First-principles data

1. β-GaSe in P63/mmc, at 0.5 GPa: PBEsol+D3(BJ) V/N 22.9 Å³ per atom [experiment: GaSe (P63/mmc) at ambient pressure: volume 24.13 Å³/atom (diffraction)]
2. MgHg2Te3 in I-4m2, tetragonal: hybrid DFT (HSE06) calculated lowest direct band-gap energy E_dir 0.873 eV
3. Ti2VGe6 in C222: DFT (r2SCAN) formation energy from the elements -0.30 eV atom⁻¹
4. Rh2In2Sn in P-3m1, trigonal, +3% biaxial strain parallel to (0001): HSEsol electronic DOS in a window of about ±0.2 eV centered on the Fermi energy 0.362 states/eV per atom, E_strain 27.03 meV atom⁻¹, average of the two in-plane principal stresses (tension taken as positive) 7.495 GPa
5. γ-TaNO, +1.2% biaxial strain parallel to (100): r²SCAN+SOC calculated lowest direct band-gap energy E_dir 2.797 eV [experiment: unstrained TaNO (C2/m): smallest direct gap 2.59 eV (powder, optical)]
6. Ag6TaNbS8 in P-4m2, tetragonal: r²SCAN-L V/N 28.4 Å³ per atom
7. In2Al3As3Sb2 in R3m, rhombohedral: PET-OMat-S (machine-learned potential) formation energy from the elements -0.21 eV atom⁻¹
8. LuRhH6 in R-3m: DFT (LDA) harmonic mean of the directional hole effective masses 0.179 m0
9. B7N4P3 in I-4m2, tetragonal: PET-OMAD-S (machine-learned potential) (remark: without LO-TO splitting) ω_max(Γ) 1047 cm⁻¹
10. Sc2SeTe2 in R-3m, rhombohedral, +2.25% shear, axes [1-100] and [11-20]: r²SCAN+rVV10 avg. NN distance r_NN 2.817 Å, minimum first-shell coordination distance d_min of Sc 2.811 Å, maximum distance from Sc to its first-shell neighbors 2.892 Å
11. Sc3In2GaN6 in P3m1, trigonal: PET-OMat-S (machine-learned potential) (remark: without LO-TO splitting) ω_max(Γ) 635 cm⁻¹
12. CaPbMo2O8 in I-4, tetragonal: DFT (LDA) electron effective mass 2.08 m0
13. Cu2Al3 in P-3m1, trigonal: PET-OMat-S (machine-learned potential) lowest q = 0 optical phonon frequency ν_opt (minus sign if imaginary) 118.0 cm⁻¹
14. K2HfWO6 in Fm-3m, cubic: DFT-PBEsol (remark: without LO-TO splitting) ω_max(Γ) 907 cm⁻¹
15. AuSn2 in R-3m, rhombohedral: r²SCAN+rVV10 resistivity–mean free path product in the basal plane 10.09 10⁻¹⁶ Ω m², ρλ product along [001] 14.31 10⁻¹⁶ Ω m²
16. TlGeSbCl6 in P312, trigonal: PET-OMat-S (machine-learned potential) (remark: without LO-TO splitting) ω_max(Γ) 237 cm⁻¹
17. AuRhS2 in R-3m: SevenNet-l3i5 (machine-learned potential) formation energy from the elements -0.37 eV atom⁻¹
18. V4AuC2S in P-6m2: PBEsol+DMFT largest local d moment surviving at long times in the paramagnet 0.197 μB, highest instantaneous on-site magnetic moment of the d electrons 1.808 μB, mass enhancement m*/m 1.218
19. AgNi7 in P4/mmm, tetragonal: EAM (force field) V/N 11.8 Å³ per atom
20. BaAl in Imma, orthorhombic: SCAN electronic DOS in a window of about ±0.2 eV centered on the Fermi energy 0.612 states/eV per atom, average Fermi velocity 4.905 10⁵ m/s
21. LaBiAl2O6 in R3, rhombohedral, +1% biaxial strain parallel to (0001): DFT-PBEsol (remark: without LO-TO splitting) ω_max(Γ) 716 cm⁻¹
22. Sr2PbSiCl2 in C2/c, monoclinic: r²SCAN+SOC (remark: doubtful: it includes the strain energy of another functional's geometry) formation energy from the elements -1.43 eV atom⁻¹
23. CdZn2In2O6 in R3m, +1.5% biaxial strain in the (11-20) plane: DSH calculated lowest direct band-gap energy E_dir 2.853 eV
24. Ni3Cu in I4/mmm, tetragonal: hybrid DFT (HSE06) lowest q = 0 optical phonon frequency ν_opt (minus sign if imaginary) 197.6 cm⁻¹
25. Ni2SnSb in P-6m2, hexagonal: DFT-PBEsol (remark: without LO-TO splitting) ω_max(Γ) 273 cm⁻¹
26. B19 VPt in Pmma: LAK formation energy from the elements -0.59 eV atom⁻¹
27. Ruddlesden-Popper Ba2SnO4, under uniaxial strain of +4.5% in the [100] direction, other dimensions fixed: evGW0@r²SCAN calculated band-gap energy 4.44 eV
28. ZnCdSb4 in Pc: PBEsol+D3(BJ) (remark: doubtful: it includes the strain energy of another functional's geometry) E_mix (ref. ZnSb2 and CdSb2, both Pna21) 5.412 meV atom⁻¹
29. white tin (Sn), ε_[100] = -2.4%, uniaxial: DFT-PBEsol electronic DOS in a window of about ±0.2 eV centered on the Fermi energy 0.469 states/eV per atom, average Fermi velocity 12.88 10⁵ m/s, free-carrier plasma energy averaged over all directions 9.233 eV, direction-averaged ρλ 8.260 10⁻¹⁶ Ω m², uniaxial stress (tension positive) 0.158 GPa
30. Li2AlCoO4 in P2/m: hybrid DFT (HSE06) calculated density 4.288 g/cc, avg. NN distance r_NN 1.945 Å, lattice parameter a 4.824 Å, cell parameter along the b axis 2.794 Å, c 4.972 Å, lattice angle β of the conventional cell 108.9 deg
31. CaCoMnGe2 in I-4m2, tetragonal: DFT (r2SCAN) (remark: doubtful; without LO-TO splitting) ω_max(Γ) 261 cm⁻¹
32. MgMo2O4 in Fd-3m, at 6 GPa: PET-OMAD-S (machine-learned potential) lowest q = 0 optical phonon frequency ν_opt (minus sign if imaginary) -384.1 cm⁻¹